Computed values

When groutite (HMnO₂) (input space group Pnma, No. 62) is calculated with MACE-MPA-0 (machine-learned potential) (remark: not the ground state), the volume is 9.2 Å³/atom. In the lab, it shows a volume of 8.72 Å³/atom (diffraction). We ran PBEsol on Al₂GaAs₃ in I-4m2 and found that its volume is 22.9 Å³/atom. We ran PBE on TlSe in P63/mmc (started as wurtzite) and found that its volume is 34.2 Å³/atom. Measurements on TlSe (I4/mcm) find a volume of 28.02 Å³/atom (diffraction). We ran EAM (force field) on Ni₃Cu₃Al₂ in P-4m2 and found that its volume is 12.7 Å³/atom. We ran PBE+U on AgNiPbO4 in Imma and found that its volume is 13.5 Å³/atom. We ran LDA on Y₂Sc₃AlN₆ in P3m1 (biaxially strained by +1.5% in the (0001) plane) and found that its volume is 11.7 Å³/atom. We ran MACE-MPA-0 (machine-learned potential) on Pb3ZnS2Se2 in Cm and found that its volume is 33.0 Å³/atom. When NiAl₂ in I4/mmm (biaxially strained by +1% in the (001) plane) is calculated with RPBE, the volume is 13.8 Å³/atom.